Computed values

| formula | symmetry | theory | remark | result | experimental value |
|---|---|---|---|---|---|
| Hf₂N₂S | Immm | HSE06+D3 | - | calculated smallest direct band-gap energy E_g,dir 3.20 eV; density 8.57 g/cm^3; formation energy ΔE_cp relative to the most competing phases 109 meV per atom | - |
| Mg3BiSb | P3m1 | hybrid DFT (HSE06) | - | calculated smallest direct band-gap energy E_g,dir 1.03 eV | - |
| GaSiO₃ | P3̄1m | hybrid DFT (HSE06) | - | calculated smallest direct band-gap energy E_g,dir 5.44 eV; calculated band gap in the presence of spin-orbit coupling 5.44 eV | - |
| Bi₂Ge₃O₉ | P6₃/m | HSE06+D3 | - | calculated smallest direct band-gap energy E_g,dir 4.60 eV; density 6.31 g/cm^3; formation energy ΔE_cp relative to the most competing phases 34 meV per atom | - |
| Ag2GaBO4 | I-4 | hybrid DFT (HSE06) | - | calculated smallest direct band-gap energy E_g,dir 2.47 eV | - |
| Ag₂CdSiTe₄ | I4̄2m | r2SCAN+rVV10 | - | calculated smallest direct band-gap energy E_g,dir 0.66 eV | - |
| InSiS₃ | P3̄1m | r2SCAN+rVV10 | - | calculated smallest direct band-gap energy E_g,dir 2.37 eV | - |
| DyAlO3 | Pnma | hybrid DFT (HSE06) | 4f levels left out | calculated smallest direct band-gap energy E_g,dir 7.47 eV | - |
| Cu₂CdSnSe₃S | Cm | hybrid DFT (HSE06) | - | calculated smallest direct band-gap energy E_g,dir 0.74 eV | - |
| MgZr(BO₃)₂ | R3̄ | DFT (r2SCAN) | - | calculated smallest direct band-gap energy E_g,dir 4.92 eV | - |
| Bi3O2S3 | I4/mmm | hybrid DFT (HSE06) | - | calculated smallest direct band-gap energy E_g,dir 0.93 eV | - |
| HfV3O9 | Cc | r2SCAN+U | - | calculated smallest direct band-gap energy E_g,dir 0.83 eV; calculated band gap in the presence of spin-orbit coupling 0.67 eV | - |
| AgMg₂GaTe₄ | I4̄2m | hybrid DFT (HSE06) | - | calculated smallest direct band-gap energy E_g,dir 2.15 eV; density 4.73 g/cm^3; formation energy ΔE_cp relative to the most competing phases 10 meV per atom | - |
| digallium pentatelluride | I4/m | hybrid DFT (HSE06) | - | calculated smallest direct band-gap energy E_g,dir 1.55 eV | Ga2Te5 (I4/m): smallest direct gap = 1.36 eV (film, optical absorption corrected for scattering) |
| rubidium pentafluoroaluminate | P4/mmm | hybrid DFT (HSE06) | - | calculated smallest direct band-gap energy E_g,dir 8.37 eV | - |
| Sr₂Sn | Pnma | hybrid DFT (HSE06) | - | calculated smallest direct band-gap energy E_g,dir 0.59 eV; calculated band gap in the presence of spin-orbit coupling 0.56 eV | - |